DFT results

1. monoclinic Rb2CsBP2 [#15]: r2SCAN + SOC r2SCAN gap with the coupling 2.12 eV
2. monoclinic Al2Cu2SeS3 [#5]: r2SCAN meta-GGA shear modulus 36.4 GPa, Young's modulus 95.4 GPa, Poisson ratio 0.31, density 3.87 g/cm³, hydrostatic bulk modulus 83.8 GPa, universal anisotropy index 0.78
3. tetragonal calcium iridium germanide (CaIr4Ge6) [#121]: r2SCAN meta-GGA colour CIELAB (L*) 72, colour CIELAB (a*) -1, colour CIELAB (b*) -4, colour CIELAB (C*) 4
4. orthorhombic C4H4Br2O2 [#61]: r2SCAN+rVV10 mean Bader basin volume (C) 7.6 Å³, mean Bader basin volume (H) 5.4 Å³, mean Bader basin volume (O) 16.7 Å³, mean Bader basin volume (Br) 34.0 Å³
5. rhombohedral Ca-Sc-Au-Al compound CaScAu4Al2 [#166]: r2SCAN meta-GGA interband ε2 (0.5 eV) 57, interband ε2 (0.75 eV) 50, interband ε2 (1 eV) 35, interband ε2 (1.25 eV) 24, interband ε2 (1.5 eV) 18, interband ε2 (2 eV) 11
6. orthorhombic yttrium tungsten nitride (YWN3) [#40]: r2SCAN meta-GGA elastic constant (C44) 35.3 GPa, elastic constant (C55) 93.1 GPa, elastic constant (C66) 85.7 GPa
7. SrCa3Ag4 [Pmm2]: r2SCAN meta-GGA (remark: metallic, and in good metals electrons carry most of the heat) bulk over shear modulus 2.36, longitudinal sound speed 3.43 km/s, transverse sound speed 1.78 km/s, mean sound speed 2.00 km/s, Debye temperature 196 K, minimum lattice thermal conductivity 0.42 W/(m K)
8. tetragonal Ga2PtNiCo2Mn2 [#115]: r2SCAN meta-GGA interband ε2 (3 eV) 15, interband ε2 (5 eV) 8.0
9. triclinic indium chromium fluoride (In2Cr3F8) [#2]: r2SCAN+U+rVV10 shifted to the HSE06 gap refractive index at 589 nm (at 37° from c) 1.75, refractive index at 589 nm (at 34° from a) 1.82, refractive index at 589 nm (at 3° from b) 2.34
10. triclinic LiBSe3 [#2]: r2SCAN meta-GGA nearest neighbours (B–Se) 1.92 Å, nearest neighbours (Li–Se) 2.64 Å
11. cubic strontium vanadium tungsten oxide (Sr2VWO6) [#225]: HSE06 hybrid DFT theoretical least direct gap 1.19 eV, theoretical band gap with spin-orbit coupling 0.85 eV
12. orthorhombic Ni3SiP [#26]: r2SCAN meta-GGA theoretical band gap 0.0 eV
13. orthorhombic SiO2 [#64]: r2SCAN + SOC valence spin splitting 0.00 meV, valence spin splitting coefficient α 0.00 eV Å, conduction spin splitting 0.00 meV, conduction spin splitting coefficient α 0.00 eV Å
14. tetragonal Y-Au-Zn compound Y5AuZn2 [#140]: r2SCAN meta-GGA field gradient Vzz (Zn) -5.38 ×10²¹ V/m², field gradient's asymmetry (Zn) 0.54, quadrupole coupling size (Zn) 15.9 MHz, highest NQR line (Zn) 4.53 MHz
15. hexagonal Zr2Br3Cl3 [#189]: HSE06 hybrid DFT theoretical least direct gap 1.09 eV, theoretical band gap with spin-orbit coupling 1.02 eV
16. tetragonal Ta-V-Fe compound Ta3VFe2 [#123]: r2SCAN meta-GGA volume 15 Å³ per atom
17. rhombohedral barium chromium sulfide (BaCr6S8) [#148]: r2SCAN meta-GGA electrons per atom (filled shells, Ba 5p) 6.0, band centre from the valence band top (filled shells, Ba 5p) -13.51 eV, electrons per atom (filled shells, Cr 3d) 4.8, band centre from the valence band top (filled shells, Cr 3d) -2.66 eV, electrons per atom (filled shells, S 3p) 4.8, band centre from the valence band top (filled shells, S 3p) -3.97 eV
18. triclinic Fe5WP6O24 [#1]: r2SCAN+U shifted to the HSE06 gap refractive index at long wavelengths 1.86, electronic permittivity 3.46, refractive index at 589 nm 1.98, birefringence at long wavelengths 0.044, birefringence at 589 nm 0.134, onset of direct absorption at 1 per μm 1.95 eV
19. tetragonal strontium iridium silver germanide (SrIrAgGe) [#129], 193Ir Mössbauer parameters: r2SCAN meta-GGA isomer shift against Ir metal (Ir) -0.48 mm/s
20. orthorhombic Sb4Se3S3 [#26]: r2SCAN+rVV10 elastic constant (C44) 15.8 GPa, elastic constant (C55) 7.7 GPa, elastic constant (C66) 31.8 GPa
21. Cu2CoSnSe4 [I-42m]: r2SCAN meta-GGA shear modulus 26.8 GPa, Young's modulus 70.8 GPa, Poisson ratio 0.32, density 5.69 g/cm³, hydrostatic bulk modulus 64.9 GPa, universal anisotropy index 0.89; vs experiment: Young's modulus = 60.2 GPa (polycrystal, 97% dense, from ultrasonic speeds of sound), Poisson's ratio = 0.3 (stannite, ceramic, 300 K, ultrasonic), density = 5.6699 g/cm³ (tetragonal, calculated from X-ray cell), bulk modulus = 51.2 GPa (stannite, ceramic, 300 K, ultrasonic)
22. cubic ThRb2TeO6 [#225]: r2SCAN meta-GGA electron effective mass 0.67 electron masses
23. AgAu7In2Sn2 [I4/mmm]: r2SCAN meta-GGA plasma frequency 5.15 eV, rms Fermi velocity 8.22 ×10⁵ m/s, resistivity times mean free path 17.4 ×10⁻¹⁶ Ω m², lowest plasma frequency 3.43 eV, highest plasma frequency 5.82 eV, resistivity times mean free path along best axis 13.9 ×10⁻¹⁶ Ω m²
24. cubic calcium silver germanide (Ca2AgGe) [#225]: r2SCAN meta-GGA reflectance (450 nm) 55 %, reflectance (550 nm) 52 %, reflectance (633 nm) 55 %, reflectance (650 nm) 54 %